First-principles data

## Ba2CeZrO6 [C2/m]
DFT-r2SCAN results
average volume per atom: 16.0 Å³ per atom

## hexagonal Ru₇B₃ [No. 186], compare: mixture
DFT-PBEsol results
V0 (PBEsol): 11.18 Å³ per atom
energy of formation ΔEf (GGA-PBEsol): -0.144 eV/atom
measured: volume = 11.37 Å³/atom (diffraction)

## Li2Hf3O7 [P21]
DFT-HSE06 results
calculated direct band gap: 6.30 eV
calculated energy gap including spin-orbit interaction: 6.22 eV
calculated density: 7.91 g/cm3
decomposition energy ΔEd (compound minus competing phases): 58 meV per atom

## LiMg2PS [P3m1]
DFT-r2SCAN results
magnetization M: 0.00 μB/atom

## RbFePdF6 [Pmmm]
r²SCAN+U results
average volume per atom: 15.6 Å³ per atom

## CaMg2F6 [I4/mmm]
DFT-r2SCAN results
calculated direct band gap: 7.46 eV

## tetragonal ZnBaSbAs [No. 129]
DFT-r2SCAN results
calculated band gap Eg: 0.00 eV

## cubic CuGd [No. 221]
DFT-PBE results
magnetization M: 0.00 μB/atom

## KMnO2 [Cmcm]
r²SCAN+U+rVV10 results
average volume per atom: 12.8 Å³ per atom

## CdInAlTe4 [I-4]
DFT-r2SCAN results
calculated density: 5.27 g/cm3
E_coh: 2.85 eV/atom

## CsAl2I7 [I41]
DFT-PBE results
heat of formation: -0.89 eV/atom

## tetragonal Al₂NaKS₄ [No. 82]
HSEsol results
average volume per atom: 23.3 Å³ per atom

## triclinic Na₂S₂O₇ (sodium pyrosulfate) [No. 1]
DFT-HSE06 results
magnetization M: 0.00 μB/atom

## Zr4Se9S3 [Pm], gap: HSE06, wavelength: 589, thickness: 500
an independent-particle absorption spectrum (r²SCAN+rVV10, shifted to HSE06's gap) results
calculated optical absorption edge minus bandgap: 0.37 eV
polarization anisotropy of the absorption onset: 0.33 eV
abs. coeff. (589 nm): 5.35 per μm
photovoltaic efficiency limit for an absorber thickness of 500 nm: 21.5 %
index of refraction at 589 nm: 3.54
birefringence Δn at 589 nm: 0.965

## alpha-chromium oxyhydroxide [No. 160]
r²SCAN+U results
bulk modulus: 125 GPa
measured: CrO(OH) (Pmn21): bulk modulus = 191 GPa (300 K, synchrotron X-ray diffraction to 6.2 GPa)

## LiTaAs2 [I-42d]
DFT-HSE06 results
calculated band gap Eg: 0.92 eV